DFT results

When CuSn3 [P4/mmm, no. 123] is calculated with GGA-PBEsol, the D(E) averaged from about 0.2 eV below to about 0.2 eV above E_F is 0.434 states/eV per atom, the Drude plasma energy ħω_p averaged over directions is 9.201 eV, the intraband plasma frequency ω_p (E ∥ ab) is 9.474 eV, the intraband plasma frequency ω_p (E ∥ c) is 8.631 eV, the ρ × λ (directional average) is 7.708 10⁻¹⁶ Ω m² and the ρλ figure of merit for basal-plane transport is 7.392 10⁻¹⁶ Ω m².

When γ-TiAl [P4/mmm] (-3% biaxial strain in the (001) plane) is calculated with PET-OMAD-S (machine-learned potential), the min. optical phonon freq. at Γ (imag. as negative) is 266.9 cm⁻¹.

When ordered GaP0.5As0.5 [P-4m2, no. 115] is calculated with HSE06@PBE, the theoretical lowest direct bandgap is 1.963 eV. In experiments on GaP0.5As0.5 (alloy, F-43m), the smallest direct gap is 2.04 eV (polycrystal, 1e+17 carriers per cm³, 300 K, electroreflectance).

When AsCdLi [F-43m, no. 216] (with the lattice vectors of LiZnAs) is calculated with r2SCAN+rVV10, the CBM effective mass is 0.09 m0.

We ran WC on germanium-II (remark: doubtful: it includes the strain energy of another functional's geometry) and found that its E − E_lonsdaleite is 152.4 meV/atom.

We ran HSE06@PBE on half-Heusler yttrium platinum antimonide (pressure: 1.5 GPa) and found that its theoretical band-gap energy is 0.76 eV. In experiments on YPtSb (F-43m) at ambient pressure, the band gap is 0.16 eV (high-temperature resistivity).

When chalcopyrite lithium gallium telluride [I-42d, no. 122] (pressure: 2 GPa) is calculated with PET-OMAD-S (machine-learned potential) (remark: without LO-TO splitting), the highest Γ-point phonon frequency is 374 cm⁻¹. In experiments on LiGaTe2 (I-42d) at ambient pressure, the highest zone-centre phonon is 340 cm⁻¹ (Raman and infrared spectra).

When half-Heusler LiZnAs [F-43m] is calculated with HSE06@PBE, the theoretical lowest direct bandgap is 1.554 eV. Experimentally, it has a band gap of 1.5 eV (direct).

We ran GGA-PBEsol on SbTi3 [Pm-3n, no. 223] and found that its D(E) averaged from about 0.2 eV below to about 0.2 eV above E_F is 1.633 states/eV per atom, its Hill shear modulus is 28.39 GPa, its Hill-averaged Young's modulus is 79.40 GPa, its second-order elastic constant C11 is 223.6 GPa, its second-order elastic constant C12 is 83.25 GPa and its second-order elastic constant C44 is 13.86 GPa.

We ran GGA-PBEsol on cadmium telluride and found that its Hill shear modulus is 14.03 GPa, its Hill-averaged Young's modulus is 37.82 GPa, its second-order elastic constant C11 is 52.82 GPa, its second-order elastic constant C12 is 35.84 GPa and its second-order elastic constant C44 is 19.64 GPa. When it is measured, the shear modulus is 14.2 GPa, the Young's modulus is 38.1 GPa (literature aggregate value), the C11 is 53.8 GPa (zinc blende, 298 K), the C12 is 37.4 GPa (zinc blende, 298 K) and the C44 is 19.94 GPa (zincblende, 298 K).

We ran r²SCAN on Ni3Si [Pm-3m] (at 1.5 GPa) (remark: doubtful) and found that its electron-phonon interaction constant lambda is 0.123 and its electron mean free path (EMFP) at 300 K is 9.398 nm.

We ran GGA-PBE on LaPb3 [Pm-3m] (at 2 GPa) and found that its cell volume per atom is 29.5 Å³/atom. Experiment gives LaPb3 (Pm-3m) at ambient pressure a volume of 30.16 Å³/atom (diffraction).

When alpha-diplatinum silicide (pressure: 5 GPa) is calculated with GGA-PBEsol, the cell volume per atom is 15.0 Å³/atom. Experimentally, Pt2Si (I4/mmm) at ambient pressure has a volume of 15.49 Å³/atom (diffraction).

When α-germanium telluride (biaxial ε_∥ = -1%, (0001) plane) is calculated with r²SCAN, the directionally averaged hole effective mass (harmonic mean) is 0.186 m0, the energy relative to the unstrained structure is 1.665 meV/atom and the mean in-plane stress (negative in compression) is -0.934 GPa. Measurements on GeTe (R3m) find a hole mass of 0.3 m_e (2e+20 carriers per cm³, density-of-states).

We ran GGA-PBEsol on B1 scandium monosulfide and found that its D(E) averaged from about 0.4 eV below to about 0.4 eV above E_F is 0.491 states/eV per atom.

We ran PET-OMAD-S+D3(BJ) (machine-learned potential) on YSc2AlN4 [Cmmm] (remark: without LO-TO splitting) and found that its highest Γ-point phonon frequency is 660 cm⁻¹.